## orthorhombic GeGa2O4 (Ama2)
LDA results
electron effective mass m*: 1.03 m0

## trigonal Pd9Al2Sn (P-3m1)
PET-OMAD-S (machine-learned potential) results
Debye temperature from elastic constants: 312.5 K

## tetragonal Mg2Sc6Fe3Co (I4mm)
PET-OMat-S (machine-learned potential) results
mean atomic volume: 18 Å³ per atom

## HfV2C2 (R-3m)
HSE06 results
elastic stiffness c33: 475.3 GPa
elastic stiffness c44: 85.51 GPa
isotropic Poisson ratio (VRH): 0.272
longitudinal wave velocity of the polycrystalline aggregate: 6.827 km s⁻¹
polycrystalline transverse sound velocity: 3.822 km s⁻¹
Debye temperature from elastic constants: 562.9 K

## hexagonal YSF (P6_3mc)
PBEsol+D3(BJ) results
total (electronic + ionic) dielectric constant: 11

## hexagonal CaCo3B2 (P6/mmm)
PBEsol results
mean atomic volume: 10 Å³ per atom

## hexagonal TiSi2C3 (P6_3mc)
PBEsol results
directionally averaged hole effective mass (harmonic mean): 0.738 m0
shear modulus (VRH average): 82.24 GPa
Young's modulus (Voigt–Reuss–Hill average): 216.9 GPa
elastic stiffness c11: 393.5 GPa
elastic stiffness c12: 112.6 GPa

## TiRu5Al4 (P4/mmm)
r2SCAN results
phonon contribution to the basal-plane electrical resistivity at room temperature: 10.11 μΩ cm
ρ_ph(300 K) along c: 23.86 μΩ cm
total EPC strength λ: 0.364
electron mean free path λ (300 K): 7.650 nm

## orthorhombic AgPtCuAl (Pmmm)
HISS results
mean atomic volume: 15 Å³ per atom

## cubic BaCaAuSb (F-43m)
PBEsol results
mean atomic volume: 30 Å³ per atom

## orthorhombic Al4GaP3Se3 (Pmm2)
SCAN+rVV10 results
formation enthalpy: -0.8 eV/atom

## Pd3FeAg2 (P4/mmm)
PBEsol+DMFT results
maximum long-time d-shell magnetic moment in the paramagnetic phase: 2.929 μ_B
largest instantaneous d-shell magnetic moment: 3.039 μ_B

## trigonal Sc2TiN3 (P-3m1)
PBEsol+SOC results
near-Fermi-level density of states (DOS, window half-width ≈ 0.2 eV): 0.231 states/eV per atom

## tetragonal AgCuCdSiSe4 (I-4), +2.4% uniaxial strain parallel to [110]
HSE06 results
lowest optical phonon frequency at Γ (imaginary shown as negative): 38.94 cm⁻¹

## tetragonal ordered Cd0.2Mg0.8S0.8Se0.2 (I-4m2), -1.5% biaxial strain parallel to (110)
r2SCAN results
mean atomic volume: 24 Å³ per atom

## cubic NiCu2Al (F-43m)
HSE06 results
computed bandgap energy: 0.0 eV

## Na3Ag3Sb2 (R-3m)
DD-RSH-CAM results
computed bandgap energy: 0.8 eV

## Cs5CuSb2 (R-3m)
PBEsol results
mean atomic volume: 42 Å³ per atom

## B20 NiSi (P213), -3% biaxial strain in the (001) plane
PBEsol results
near-Fermi-level density of states (DOS, window half-width ≈ 0.2 eV): 0.280 states/eV per atom
E(ε) − E(0): 9.177 meV/atom
mean in-plane stress (negative in compression): -4.097 GPa

## tetragonal BeHg2Zn2Se5 (I-4m2)
r2SCAN results
mean atomic volume: 24 Å³ per atom

## hexagonal AlSb (P6_3/mmc)
MACE-MPA-0 (machine-learned potential) results
remark: without LO-TO splitting
maximum zone-center phonon frequency (no LO-TO splitting): 223 cm⁻¹
measured: AlSb (F-43m): highest zone-centre phonon 319 cm⁻¹ (infrared reststrahlen reflectivity)

## A15 Ta3Au
LDA results
near-Fermi-level density of states (DOS, window half-width ≈ 0.2 eV): 1.488 states/eV per atom

## monoclinic V2S5 (C2/c), lattice parameters set to Ta2S5 values
vdW-DF2 results
computed bandgap energy: 0.0 eV

## cubic In3Sn (Pm-3m)
PBEsol results
directionally averaged bare plasma frequency: 10.00 eV
orientationally averaged ρλ figure of merit: 7.125 10⁻¹⁶ Ω m²

## Sc2Se2Te (Immm), at 1 GPa
LAK results
mean atomic volume: 28 Å³ per atom

## Heusler HfCo2Ga, -3% uniaxial strain parallel to [111]
BEEF-vdW results
lowest optical phonon frequency at Γ (imaginary shown as negative): 183.4 cm⁻¹

## tetragonal Ta2ZrVN4 (P4mm)
PBEsol results
remark: not the ground state; doubtful
computed bandgap energy: 0.0 eV

## orthorhombic PtRh3 (Pmm2)
r2SCAN results
near-Fermi-level density of states (DOS, window half-width ≈ 0.2 eV): 1.827 states/eV per atom
Fermi velocity averaged over the Fermi surface: 3.123 10⁵ m/s
directionally averaged bare plasma frequency: 7.404 eV
orientationally averaged ρλ figure of merit: 3.899 10⁻¹⁶ Ω m²

## TiW2RuN2 (Imm2)
MS-PBEl results
remark: doubtful: it includes the strain energy of another functional's geometry
formation enthalpy: -0.3 eV/atom

## L10 CoPt (P4/mmm), +1% uniaxial strain parallel to [001]
PBEsol results
lowest optical phonon frequency at Γ (imaginary shown as negative): 158.7 cm⁻¹

## monoclinic BePbS2 (C2/m)
HSE06 results
computed min. direct gap: 1.661 eV

## Ga2SbBi (I-42d)
PET-OMat-S (machine-learned potential) results
mean atomic volume: 32 Å³ per atom